{"formula": "NaCl-type LaS", "xc": "GGA-PBE", "lattice constant a [Å]": 5.882, "density [g/cm³]": 5.580, "mean distance to the nearest neighbour [Å]": 2.941, "shortest distance from S to its first shell of neighbours [Å]": 2.941, "longest distance from S to its first shell of neighbours [Å]": 2.941, "experimental value": "a = 5.842 Å (NaCl type), density 5.61 g/cm³ (cubic, 298 K)"}
{"formula": "In4Ga3As7", "sg": "R3m", "case": "(0001)-plane biaxial strain: -3%", "xc": "GGA-PBEsol", "lattice constant a [Å]": 4.051, "lattice constant c [Å]": 73.09, "density [g/cm³]": 5.720, "mean distance to the nearest neighbour [Å]": 2.499, "shortest distance from As to its first shell of neighbours [Å]": 2.440, "longest distance from As to its first shell of neighbours [Å]": 2.627}
{"formula": "TlGaS2", "sg": "P-6m2", "xc": "PBE+D3(BJ)", "lattice constant a [Å]": 3.779, "lattice constant c [Å]": 15.87, "density [g/cm³]": 5.722, "mean distance to the nearest neighbour [Å]": 2.484, "experimental value": "TlGaS2 (C2/c): density 5.72 g/cm³ (single crystal, 293 K)"}
{"formula": "HfZrO4", "sg": "P21", "xc": "GGA-PBEsol", "lattice constant a [Å]": 5.026, "lattice constant b [Å]": 5.047, "lattice constant c [Å]": 5.232, "density [g/cm³]": 8.352, "mean distance to the nearest neighbour [Å]": 2.061, "β of the conventional cell [°]": 90.00}
{"formula": "AgCrTe2", "sg": "R3m", "xc": "GGA-PBE", "lattice constant a [Å]": 4.110, "lattice constant c [Å]": 21.73, "density [g/cm³]": 6.503, "mean distance to the nearest neighbour [Å]": 2.744}
{"formula": "FeCo2Ni", "sg": "R-3m", "xc": "GGA-PBE", "lattice constant a [Å]": 2.500, "lattice constant c [Å]": 24.61, "density [g/cm³]": 8.691, "mean distance to the nearest neighbour [Å]": 2.498}
{"formula": "Lu3Mn2O7", "sg": "I4/mmm", "xc": "PBE+U", "lattice constant a [Å]": 3.856, "lattice constant c [Å]": 19.58}
{"formula": "Ni3Ag3Sn2", "sg": "Amm2", "case": "-1% biaxial strain in the (001) plane", "xc": "GGA-PBEsol", "lattice constant a [Å]": 4.396, "lattice constant b [Å]": 5.564, "lattice constant c [Å]": 9.957, "density [g/cm³]": 10.05, "mean distance to the nearest neighbour [Å]": 2.658, "shortest distance from Ni to its first shell of neighbours [Å]": 2.593}
{"formula": "SnSiO4", "sg": "Cmmm", "case": "+1% uniaxial strain along [001]", "xc": "GGA-PBE", "lattice constant a [Å]": 6.300, "lattice constant b [Å]": 6.494, "lattice constant c [Å]": 3.009, "density [g/cm³]": 5.687, "mean distance to the nearest neighbour [Å]": 1.855, "shortest distance from O to its first shell of neighbours [Å]": 1.768}
{"formula": "NiCuAl", "sg": "I4mm", "xc": "GGA-PBEsol", "lattice constant a [Å]": 2.916, "lattice constant c [Å]": 8.271, "density [g/cm³]": 7.048, "mean distance to the nearest neighbour [Å]": 2.455}
{"formula": "orthorhombic tridymite (SiO2)", "sg": "C2221", "case": "(001)-plane biaxial strain: -1%", "xc": "GGA-PBE", "lattice constant a [Å]": 4.984, "lattice constant b [Å]": 8.813, "lattice constant c [Å]": 8.415, "density [g/cm³]": 2.159, "mean distance to the nearest neighbour [Å]": 1.630, "shortest distance from O to its first shell of neighbours [Å]": 1.625, "experimental value": "SiO2 (C2221): a = 5.034, b = 8.755, c = 8.212 Å (diffraction, on the paper's own axes); unstrained SiO2 (α-tridymite, C2221): density 2.26 g/cm³ (natural mineral)"}
{"formula": "Sr3RuMn2O9", "sg": "P63/mmc", "xc": "PBE+U", "lattice constant a [Å]": 5.587, "lattice constant c [Å]": 13.82}
{"formula": "TaNbN2", "sg": "Pmmn", "case": "at 10 GPa", "xc": "GGA-PBE", "lattice constant a [Å]": 3.066, "lattice constant b [Å]": 4.326, "lattice constant c [Å]": 6.325, "density [g/cm³]": 11.95, "mean distance to the nearest neighbour [Å]": 2.179, "shortest distance from Nb to its first shell of neighbours [Å]": 2.179}
{"formula": "Mo4Se3S5", "sg": "Cm", "case": "(100)-plane biaxial strain: -2.4%", "xc": "r2SCAN+D3(BJ)", "lattice constant a [Å]": 26.06, "lattice constant b [Å]": 3.140, "lattice constant c [Å]": 5.432, "density [g/cm³]": 5.955, "mean distance to the nearest neighbour [Å]": 2.413, "shortest distance from Mo to its first shell of neighbours [Å]": 2.376}
{"formula": "Co2PF", "sg": "R-3m", "case": "at p = 4 GPa", "xc": "GGA-PBEsol", "lattice constant a [Å]": 2.649, "lattice constant c [Å]": 19.44, "density [g/cm³]": 7.078, "mean distance to the nearest neighbour [Å]": 2.202, "shortest distance from P to its first shell of neighbours [Å]": 2.175, "longest distance from P to its first shell of neighbours [Å]": 2.175}
{"formula": "LiCuFeO2", "sg": "Pnma", "xc": "PBE+U", "lattice constant a [Å]": 5.961, "lattice constant b [Å]": 3.052, "lattice constant c [Å]": 12.02}